We ran EAM (force field) on Co4NiPd3 (R-3m, no. 166) and found that its elastic modulus C44 is 51.89 GPa, its isotropic Poisson ratio (VRH) is 0.348, its longitudinal wave speed cL in a polycrystal is 5.035 km s⁻¹, its speed of sound (shear waves, polycrystal) is 2.432 km s⁻¹ and its Debye temperature (elastic) is 348.4 K.

When Mg2Cd2S3Se (R3m, no. 160) is calculated with PET-OMAD-S (machine-learned potential), the elastic modulus C44 is 13.54 GPa, the isotropic Poisson ratio (VRH) is 0.372, the longitudinal wave speed cL in a polycrystal is 4.456 km s⁻¹, the speed of sound (shear waves, polycrystal) is 2.013 km s⁻¹ and the Debye temperature (elastic) is 232.7 K.

When MgHg6S7 (R3m, no. 160) is calculated with PET-OMAD-S (machine-learned potential), the elastic modulus C44 is 12.21 GPa, the isotropic Poisson ratio (VRH) is 0.389, the longitudinal wave speed cL in a polycrystal is 3.338 km s⁻¹, the speed of sound (shear waves, polycrystal) is 1.425 km s⁻¹ and the Debye temperature (elastic) is 164.2 K.

When Na2InAlTe4 (I-4, no. 82) is calculated with PET-OMat-S (machine-learned potential) (remark: doubtful: it relaxed to a cell whose proportions differ from the given one's by over 8%), the elastic modulus C44 is 10.63 GPa, the isotropic Poisson ratio (VRH) is 0.348, the longitudinal wave speed cL in a polycrystal is 2.812 km s⁻¹, the speed of sound (shear waves, polycrystal) is 1.359 km s⁻¹ and the Debye temperature (elastic) is 136.0 K.

We ran PET-OMat-S (machine-learned potential) on Rb2TeCl4I2 (I4/m) (on the lattice of Cs2TeCl4I2) and found that its elastic modulus C44 is 3.01 GPa, its isotropic Poisson ratio (VRH) is 0.183, its longitudinal wave speed cL in a polycrystal is 1.480 km s⁻¹, its speed of sound (shear waves, polycrystal) is 0.922 km s⁻¹ and its Debye temperature (elastic) is 87.18 K.

We ran GGA-PBEsol on VN (I41md) and found that its elastic modulus C44 is 267.9 GPa, its isotropic Poisson ratio (VRH) is 0.180, its longitudinal wave speed cL in a polycrystal is 10.83 km s⁻¹, its speed of sound (shear waves, polycrystal) is 6.761 km s⁻¹ and its Debye temperature (elastic) is 1094 K. Experimentally, VN (B1, Fm-3m) has a Debye temperature of 420 K (calorimetric, computed per mole of metal atoms, not per mole of all atoms, low-temperature specific heat). Experimentally, VN (Fm-3m) has a Poisson's ratio of 0.256 (film, VRH average of measured elastic constants).

When TaFeGa5 (P4/mmm, no. 123) is calculated with PET-OMat-S (machine-learned potential), the elastic modulus C44 is 63.78 GPa, the isotropic Poisson ratio (VRH) is 0.297, the longitudinal wave speed cL in a polycrystal is 4.620 km s⁻¹, the speed of sound (shear waves, polycrystal) is 2.483 km s⁻¹ and the Debye temperature (elastic) is 329.3 K.

When Zn4O3Te (I-42m, no. 121) is calculated with SG4, the elastic modulus C44 is 40.51 GPa, the isotropic Poisson ratio (VRH) is 0.377, the longitudinal wave speed cL in a polycrystal is 4.741 km s⁻¹, the speed of sound (shear waves, polycrystal) is 2.108 km s⁻¹ and the Debye temperature (elastic) is 288.9 K.

We ran PET-OMAD-S (machine-learned potential) on Ag8Ge (I4/mmm, no. 139) and found that its elastic modulus C44 is 42.63 GPa, its isotropic Poisson ratio (VRH) is 0.368, its longitudinal wave speed cL in a polycrystal is 3.774 km s⁻¹, its speed of sound (shear waves, polycrystal) is 1.727 km s⁻¹ and its Debye temperature (elastic) is 226.7 K.

When BaYCrNiO5 (P4mm, no. 99) is calculated with PET-OMat-S (machine-learned potential), the elastic modulus C44 is 38.24 GPa, the isotropic Poisson ratio (VRH) is 0.295, the longitudinal wave speed cL in a polycrystal is 6.046 km s⁻¹, the speed of sound (shear waves, polycrystal) is 3.261 km s⁻¹ and the Debye temperature (elastic) is 459.4 K.

When Zr2FeIn3 (P63/mmc) is calculated with MACE-MPA-0 (machine-learned potential) (remark: not the ground state), the elastic modulus C44 is 56.04 GPa, the isotropic Poisson ratio (VRH) is 0.270, the longitudinal wave speed cL in a polycrystal is 4.356 km s⁻¹, the speed of sound (shear waves, polycrystal) is 2.446 km s⁻¹ and the Debye temperature (elastic) is 297.1 K.

We ran PET-OMAD-S (machine-learned potential) on NbTaAl (P63/mmc, no. 194) and found that its elastic modulus C44 is 42.01 GPa, its isotropic Poisson ratio (VRH) is 0.332, its longitudinal wave speed cL in a polycrystal is 5.012 km s⁻¹, its speed of sound (shear waves, polycrystal) is 2.516 km s⁻¹ and its Debye temperature (elastic) is 327.9 K.